First-principles data

Q: What does GFN1-xTB (tight binding) give for Cu2BrCl (P-4m2)?
A: The mean atomic volume is 22.6 Å³/atom.

Q: What does PET-MAD-S 1.6 (machine-learned potential) give for vacancy-ordered double perovskite cesium hexachlorotungstate(IV) (Fm-3m)?
A: The mean atomic volume is 29.8 Å³/atom.
Experiment gives it a volume of 29.87 Å³/atom (293 K, diffraction).

Q: What does PET-OMat-S (machine-learned potential) give for TaNb2C3 (P-3m1)?
A: The mean atomic volume is 11.4 Å³/atom.

Task: estimate the DFT-PBE result for fcc copper.
Answer: mean atomic volume 11.9 Å³/atom
As measured, it has a volume of 11.58 Å³/atom (diffraction).

Task: estimate the revTPSS result for tetragonal Al2PtIr (P4/mmm).
Answer: theoretical bandgap 0.00 eV

Q: What does DFT-PBE give for cubic boron arsenide?
A: The orientationally averaged effective hole mass (harmonic average) is 0.234 m_0.

Q: What does PBE0@PBE give for rhombohedral magnesium germanium nitride (R3m) (-0.75% (0001) biaxial strain)?
A: The theoretical direct band gap is 2.216 eV.
Experiment gives MgGeN2 (Pna21) a band gap of 4.28 eV (film, optical transmittance).

Q: What does GFN1-xTB (tight binding) give for SiC (P-6m2)?
A: The density of states within about 0.2 eV of the Fermi energy is 0.404 states/eV per atom, the average Fermi velocity is 5.698 10⁵ m/s and the ΔE relative to the ZB phase is 1372 meV per atom.

Task: estimate the PBE+D3(BJ) result for rock-salt strontium sulfide (Fm-3m) (+1.5% (001) biaxial strain, out-of-plane dimension fixed) (remark: doubtful).
Answer: electron band mass 0.43 m_0

Q: What does DFT-PBEsol give for trigonal VNbCN (P3m1)?
A: The density ρ is 7.153 g/cm3, the mean nearest-neighbour distance is 2.126 Å, the cell parameter a is 2.884 Å, the length of lattice vector c is 5.474 Å and the average distance from the V site to its 6 nearest neighbors is 2.103 Å.

Q: What does DFT-PBEsol give for KF (Fm-3m) (at 15 GPa)?
A: The mean atomic volume is 14.6 Å³/atom.
In the lab, KF (Fm-3m) at ambient pressure shows a volume of 19.11 Å³/atom (diffraction).

Task: estimate the DFT-PBEsol result for NaLi2F3 (Immm).
Answer: density ρ 2.707 g/cm3, mean nearest-neighbour distance 2.019 Å, cell parameter a 2.945 Å, b-axis lattice constant 4.351 Å, length of lattice vector c 8.988 Å and average distance d_avg from Li to the 6 nearest atoms 2.087 Å